Calculations on Cd3 Mg1 O6 Zn2 (Cm) with mBJ yield a hole mass (harmonic mean over directions) of 1.037 m_e.
Calculations on C2 Si1 Ti1(112̄0) (R3m) (film 7.9 angstroms in thickness) with HSE yield an ionization energy of 4.68 eV.
With GGA-PBE, we obtain for Sn2Si2GeC3 (Fmm2) a mean distance from C to its 4 nearest neighbours of 2.108 Å.
With GGA-PBE, we obtain for beta-Nb₂N a density of states within about 0.4 eV of the Fermi level of 0.412 states/eV per atom.
With LAK, we obtain for a neutral hydrogen interstitial in cubic Laves phase YIr₂ (calculated in a cell of 24 atoms) (remark: doubtful: the average over energy may be far from the value at the Fermi level itself, and can even change the other way) a density of states within about 0.4 eV of the Fermi level of 0.645 states/eV per atom.
With GGA-PBEsol, we obtain for Mn2SeTe (R3m) (remark: not the ground state) a density of states within about 0.2 eV of the Fermi level of 0.573 states/eV per atom, a mean Fermi velocity of 2.102 10⁵ m/s, a spin polarisation near the Fermi level of -44.68 % and a largest spin moment on one atom of 4.187 μB.
With rSCAN, we obtain for cubic CdS(1 1 0) (F4̄3m) (film 8.4 angstroms in thickness) a calculated band gap of 2.04 eV. In experiments on bulk CdS (sphalerite, F-43m), the band gap is 2.42 eV (298 K).
Calculations on Re substituting for Mo in a sheet of MoTe2 (14.3% Re) with DFT-LDA (remark: doubtful: the moment doesn't fit the electron count, so bands are partly filled on this k-mesh) yield a calculated widest gap near the Fermi level of 1.071 eV and a calculated gap between filled and empty levels of 0.000 eV.
Calculations on a 2D slab of S1 Se1 Sn1 (Cm) (thickness 1 layer) with vdW-DF (remark: doubtful) yield an electron affinity of 5.16 eV.
With GGA-PBE, we obtain for C1 N2 Nb3(0 1 0) (Immm) (film 4.4 angstroms in thickness) a work function of 3.16 eV.
With AM05, we obtain for In4AlGaAs4Sb2 (C2) (remark: doubtful: it includes the strain energy of another functional's geometry) an energy of formation of -0.17 eV/atom.
Calculations on S1 Te1 Zn2 (P3m1) with GGA-PBEsol yield a bulk modulus of 60 GPa.
With HSE06@PBE, we obtain for Cd2 I1 P1(112̄0) (R3m) (film 8.7 angstroms in thickness) an electron affinity of 3.62 eV.
Calculations on Li1 Na1 Sb2 Se4(0 1 0) (Cm) (film 8.6 angstroms in thickness) with DFT-LDA (remark: doubtful: it includes the strain energy of another functional's geometry) yield a surface energy of 0.36 J/m2.
With GGA-PBEsol, we obtain for Fe2 In1 S8 Sc3 (R3̄m) a largest spin moment on one atom of 3.273 μB.
Calculations on vanadium incorporated on the tungsten sublattice in Mo1 O6 W1 (P4mm) (on 1 of 4 sublattice sites) with GGA-PBE yield a calculated widest gap near the Fermi level of 0.255 eV and a calculated gap between filled and empty levels of 0.000 eV.
With GGA-PBEsol, we obtain for tetragonal BaZn₂As₂ a volume of 22.2 Å³/atom. Experimentally, BaZn2As2 (Pnma) has a volume of 23.19 Å³/atom (diffraction).
Calculations on neutral tellurium on the sulfur site in Cd2 S1 Te1 (R3m) (28-atom cell, chemical potentials of the pure elements) with GGA-PBEsol yield a defect formation energy of 0.37 eV.
With HSE, we obtain for InGa2AlAs4 (P-4m2) a calculated widest gap near the Fermi level of 1.247 eV and a calculated gap between filled and empty levels of 1.247 eV.
With GGA-PBEsol, we obtain for As1 Cr1 P1 (C2/m) a lattice constant a of 8.427 Å, a lattice constant b of 3.076 Å, a lattice constant c of 7.163 Å, a density of 6.532 g/cm³, a mean distance to the nearest neighbour of 2.347 Å and a β of the conventional cell of 120.1 °.
Calculations on C2 Sc1 V1(112̄0) (R3̄m) (film 6.1 angstroms in thickness) with GGA-PBE yield a calculated band gap of 0.00 eV.
Calculations on ZrCuSiAs (P4/nmm) with WC yield a density of states within about 0.4 eV of the Fermi level of 0.208 states/eV per atom.
Calculations on a neutral hydrogen interstitial in Cu1 Rb1 S3 Th1 (Cmcm) (calculated in a cell of 36 atoms) with r²SCAN+D3(BJ) yield a net spin moment of the cell of 1 μB and a largest spin moment on one atom of 0.402 μB.
Calculations on aluminum incorporated on the gallium sublattice in Ga1 N3 Sc2 (P3̄m1) (on 1 of 4 sublattice sites) with GGA-PBEsol yield a substitution energy of -2.15 eV.